First-principles data

When LiMn2O3 (C2/c) ((100) biaxial strain, ε = +1%) is calculated with GGA-PBEsol (remark: not the ground state), the total magnetic moment per atom is 1.33 μB per atom.

When ordered Zn0.75Hg0.25Te (P63mc) is calculated with GGA-PBEsol, the lowest optical phonon frequency at Γ (imaginary shown as negative) is 25.78 1/cm.

When bulk Janus 3R-MoSSe (+3% axial strain in the [11-20] direction) is calculated with GFN1-xTB (tight binding), the lowest optical phonon frequency at Γ (imaginary shown as negative) is 161.2 1/cm.

When ordered MoSe1.5Te0.5 (P3m1) is calculated with PBE0@PBE, the calculated band gap is 1.64 eV. In the lab, MoSe1.5Te0.5 (alloy, P63/mmc) shows an optical gap of 1.42 eV (1 layer, photoluminescence peak).

When TiTaNb5N7 (Cm) is calculated with MACE-MPA-0 (machine-learned potential), the lowest optical phonon frequency at Γ (imaginary shown as negative) is 46.31 1/cm.

We ran GGA-PBEsol on Sb2CS (R3m) (remark: doubtful; without LO-TO splitting) and found that its highest phonon wavenumber at q = 0 (without LO–TO splitting) is 515 1/cm.

When TiWO5 (Pmn21) (external pressure of 5 GPa) is calculated with GGA-PBEsol, the mean atomic volume is 12.7 A^3/atom.

We ran LDA on YSiGeNbS8 (I-4m2) and found that its mean atomic volume is 21.0 A^3/atom.